Calculated properties

1. α-Fe6Ga5: r2SCAN theoretical bandgap 0.00 eV
2. CaCu9Ga2 (space group I4_1/amd): r2SCAN theoretical bandgap 0.00 eV
3. ScTaRu2 (space group Fm-3m): r2SCAN+rVV10 theoretical bandgap 0.00 eV
4. Ba16Mn7CrO32 (space group C2/m): r2SCANh theoretical bandgap 1.47 eV
5. MnIn17Al18P36 (space group Pm): PBEsol theoretical bandgap 0.00 eV
6. CuIn2AsS2 (space group I-4m2): HSE06 theoretical bandgap 0.64 eV
7. LiSrN (space group P4_2/mmc): HSE06 theoretical bandgap 1.14 eV
8. Cu2Hg3S4 (space group C2/c): r2SCAN theoretical bandgap 0.09 eV
9. CaY2BeO5 (space group P2_1/c): DD-r2SCANH with spin-orbit coupling theoretical bandgap 6.10 eV
10. IrPt7 (space group Fm-3m): r2SCAN theoretical bandgap 0.00 eV
11. CuSbS (space group Pnma): HSE06 theoretical bandgap 0.71 eV
12. arsenopyrite FeAsS: HSE06 theoretical bandgap 1.31 eV; vs experiment: band gap = 0.78 eV
13. Ag3NSeO3 (space group R3c): DD-r2SCANH with spin-orbit coupling theoretical bandgap 2.34 eV
14. Bi3AsTe3 (space group P2_1/m): HSE06+D3 theoretical bandgap 0.12 eV
15. SrCaSn (space group Pnma): DD-RSH-CAM with spin-orbit coupling theoretical bandgap 0.58 eV
16. Sc2Rh5Sn (space group Pbam): r2SCAN theoretical bandgap 0.00 eV
17. Ti4V3Mn5 (space group Amm2): r2SCAN theoretical bandgap 0.00 eV
18. AlTaO4 (space group P2/c): HSE06 theoretical bandgap 5.32 eV
19. BiInS2 (space group P-1): HSE06 theoretical bandgap 1.22 eV
20. NiCu4Al5 (space group C2/m): r2SCAN theoretical bandgap 0.00 eV
21. Ge2Se3 (space group P2_1/c): DD-RSH-CAM with spin-orbit coupling theoretical bandgap 2.13 eV; vs experiment: Ge2Se3 (amorphous): optical gap = 1.8 eV
22. Mg2Sn2(TeO4)(SO4)5 (space group P1): r2SCANh theoretical bandgap 4.31 eV
23. Ti3V2O9 (space group C2/c): HSE06 theoretical bandgap 2.35 eV
24. KBePO4 (space group Pna21): HSE06 theoretical bandgap 7.21 eV
25. BaSn (space group Cmcm): r2SCAN theoretical bandgap 0.00 eV
26. BaCuScS3 (space group Cmcm): DD-r2SCANH with spin-orbit coupling theoretical bandgap 1.96 eV; vs experiment: band gap = 2.06 eV (powder, diffuse reflection spectroscopy)
27. LiHg2AlTe4 (space group Pmn21): HSE06 theoretical bandgap 1.59 eV
28. In8Te12Se3 (space group C2/c): r2SCAN+rVV10 theoretical bandgap 1.28 eV
29. Ho2SnI2 (space group R-3m): HSE06 (remark: 4f levels left out) theoretical bandgap 0.24 eV
30. Au2SnSe2S (space group Cmc21): HSE06+D3 theoretical bandgap 0.39 eV
31. PbSbO2Cl (space group Cmcm): DD-r2SCANH with spin-orbit coupling theoretical bandgap 3.25 eV
32. CaY2Te4 (space group P2/m): HSE06 theoretical bandgap 1.28 eV